Computed values

BaYCu2Ge2 (space group P-3m1)
functional: PET-OMat-S (machine-learned potential)
remark: without LO-TO splitting
highest-frequency Γ mode without LO–TO splitting: 193 1/cm

tetragonal AlB4N5 (space group I-4, tetragonal)
functional: r²SCAN
V/N: 6.7 Å³/atom

hexagonal RbScTe2 (space group P63/mmc, hexagonal), -0.8% (0001) biaxial strain
functional: PET-OMAD-S (machine-learned potential)
strain energy: 0.769 meV/atom
average in-plane stress (tensile positive): -0.472 GPa

orthorhombic RuRh3Al4 (space group Pmmm, orthorhombic)
functional: OFR2
formation energy: -1.01 eV per atom

TaRu3AlZn (space group I4/mmm)
functional: r²SCAN
remark: doubtful
ΔH_mix relative to TaRu3Al2 (P4/mmm) and TaRu3Zn2 (P4/mmm): 11.91 meV/atom

monoclinic TiPd (space group P21/m, monoclinic)
functional: v2-sregTM
calculated energy gap: 0.00 eV

hexagonal Ti3ZnN (space group P63/mmc, hexagonal)
functional: rMS-RPBEl
formation energy: -0.77 eV per atom

triclinic BaB2ZrS3O3 (space group P1, triclinic)
functional: GGA-PBEsol
calculated energy gap: 2.29 eV

La2Rh4NiPtB2 (space group I4/mmm)
functional: SevenNet-l3i5 (machine-learned potential)
bulk modulus B0: 162 GPa

monoclinic HfSn2S5Se (space group Cm, monoclinic), ε_[001] = -1.5%, uniaxial
functional: evGW0@PBEsol
calculated min. direct gap: 1.737 eV

rhombohedral Sb2Te3 (space group R-3m), +1.6% uniaxial strain along [1-100]
functional: rVV10
remark: without LO-TO splitting
highest-frequency Γ mode without LO–TO splitting: 153 1/cm
experimental value: unstrained Sb2Te3 (rhombohedral, R-3m): highest zone-centre phonon 165 cm⁻¹ (Raman spectroscopy)

rock-salt PbSe (space group Fm-3m, cubic)
functional: MN12-SX
calculated min. direct gap: 1.134 eV
experimental value: smallest direct gap 0.29 eV (rocksalt, 300 K, direct)

tetragonal TiAuZn (space group P4mm, tetragonal)
functional: GGA-PBEsol
remark: doubtful: two programs disagree under PBEsol
net magnetic moment μ: 0.07 μB/atom

cubic CdS (space group F-43m, cubic), strained +1.5% in shear between [110] and [001]
functional: r²SCAN
mean nearest-neighbour distance: 2.546 Å
shortest Cd–neighbor distance in the first coordination shell: 2.546 Å
largest Cd–ligand distance in the first coordination shell: 2.550 Å

Al4P2AsSb (space group Pmm2)
functional: mTASK
hole effective mass (harmonic mean over directions): 0.365 mₑ

orthorhombic CuC4N3 (space group Ima2, orthorhombic)
functional: HISS
calculated energy gap: 4.78 eV